Computed values

Q: What does r²SCAN+rVV10, averaged at 300 K, over all directions give for InSbSe [Pnma]?
A: The mean hole mass is 0.59 mₑ.

Q: What does r2SCAN give for the (001) surface of Ga3O3N [Imm2] (remark: may be polar)?
A: The surface energy is 1.74 J/m².

Task: estimate the r2SCAN result for Zr3GeC2 [#194].
Answer: magnetic moment 0.00 μB per atom

Q: What does an estimate of Ce³⁺'s light (r²SCAN+U ΔSCF and a learned potential's force constants, scaled to measurement) give for BaGa2Se4 [Cccm]?
A: The estimated energy of Ce³⁺'s 5d-4f emission is 2.86 eV.

Task: estimate the r2SCAN result for Mg7Fe(O2)8 [#148].
Answer: density 3.52 g/cm³, energy above competing phases 207 meV/atom and cohesive energy 4.31 eV/atom

Task: estimate the r2SCAN result for CsCl-type LiMg.
Answer: bulk modulus 27 GPa

Q: What does r²SCANh give for Ag4SnSe5 [P1]?
A: The calculated band gap is 1.43 eV.

Task: estimate the HSE06 result for SrNb2O6 (strontium metaniobate) [#60].
Answer: calculated least direct gap 5.37 eV and calculated band gap with spin-orbit coupling 5.36 eV
Experiment gives SrNb2O6 (P21/c) a band gap of 4.18 eV (powder, UV-vis diffuse reflectance absorption edge).

Task: estimate the r²SCAN+rVV10 result for BaMg2Ga2N4 [#8].
Answer: volume 13.3 Å³ per atom

Task: estimate the r2SCAN result for the SmNi2Sn2(103) surface [#11] (no spin).
Answer: surface energy 1.15 J/m²

Task: estimate the r2SCAN result for the Sc5Si4(201) surface [#64].
Answer: work function 3.90 eV

Task: estimate the r2SCAN result for Fe3AlSi2 [#191].
Answer: shear modulus 99 GPa and Young's modulus 242 GPa

Q: What does r²SCAN+rVV10 give for chalcopyrite AgAlSe2 [I-42d]?
A: The density is 5.01 g/cm³, the energy above competing phases is -39 meV/atom and the cohesive energy is 3.79 eV/atom.
Experimentally, it has a density of 5.07 g/cm³ (chalcopyrite, X-ray).

Q: What does PBEsol give for orthorhombic SrPbO3 [Pnma]?
A: The bulk modulus is 119 GPa.

Task: estimate the r2SCAN result for the Pa3Pd7P4(001) surface [#12].
Answer: surface energy 1.29 J/m²

Q: What does r2SCAN give for Sc2NiGe [#11]?
A: The magnetic moment is 0.00 μB per atom.

Q: What does r2SCAN give for MgNbPt2 [#123]?
A: The calculated band gap is 0.00 eV.

Task: estimate the r²SCAN+rVV10 result for ferrielectric copper indium phosphorus sulfide.
Answer: depth of the self-trapped hole's level 1.22 eV and hole self-trapping energy 0.62 eV

Task: estimate the r2SCAN result for TmRuZn [Imma] (remark: 4f moments left out).
Answer: largest atomic moment 0.55 μB, magnetisation 0.11 T, size of the spin polarisation at Fermi level 9 % and lead of parallel spins over the best other order 8 meV per magnetic atom

Q: What does r2SCAN give for the Zr3Ge(510) surface [#86]?
A: The surface energy is 1.85 J/m².

Task: estimate the r²SCAN0 result for Sr23PbHf4O32 [#65].
Answer: magnetic moment 0.00 μB per atom

Task: estimate the r2SCAN result for the TaPd6Ag(112) surface [#123].
Answer: work function 4.87 eV

Q: What does revTPSS give for BaCu3Si2 [#12]?
A: The formation energy is -0.24 eV per atom.

Task: estimate the PBEsol result for B20 RuGe [P213].
Answer: magnetic moment 0.00 μB per atom

Task: estimate the the study of a defect (r²SCAN, against HSE06's band edges) result for interstitial Mg in BaGeO3 [P212121].
Answer: defect's formation energy in mid-gap, under the growth that favours it 0.72 eV and interstitial's formation energy in mid-gap, from its element -2.70 eV

Task: estimate the r2SCAN result for Sc22Ge20C [#107] (no spin).
Answer: density 5.02 g/cm³, cohesive energy 4.91 eV/atom and states at Fermi level 0.546 per eV per atom

Q: What does r²SCAN, harmonic give for La2SnSb [#166]?
A: The lowest optical phonon at Γ (negative if imaginary) by r2SCAN is 91 cm⁻¹, the highest phonon at Γ without the LO shift by r2SCAN is 128 cm⁻¹, the lowest phonon among the waves that double the cell (negative if imaginary) by r2SCAN is 42 cm⁻¹, the most imaginary phonon (negative, or 0 if there is none) by r2SCAN is 0 cm⁻¹, the top of the phonon spectrum by r2SCAN is 143 cm⁻¹ and the mean phonon frequency by r2SCAN is 97 cm⁻¹.

Task: estimate the r²SCAN+rVV10 result for the (031) surface of Dy3Ag6Sn5 [Immm].
Answer: work function 3.91 eV

Task: estimate the r2SCAN result for NiIr3B3 [#148].
Answer: shear modulus 78 GPa and Young's modulus 212 GPa

Q: What does r²SCAN+rVV10 give for HgMnCl4 [#166]?
A: The shear modulus is 9 GPa and the Young's modulus is 24 GPa.

Q: What does r²SCAN+rVV10 give for Hg2Sb2O7 (mercury pyroantimonate) [#227]?
A: The formation energy is -1.25 eV per atom.

Task: estimate the PBEsol result for In2GeSe [#122].
Answer: volume 29.3 Å³ per atom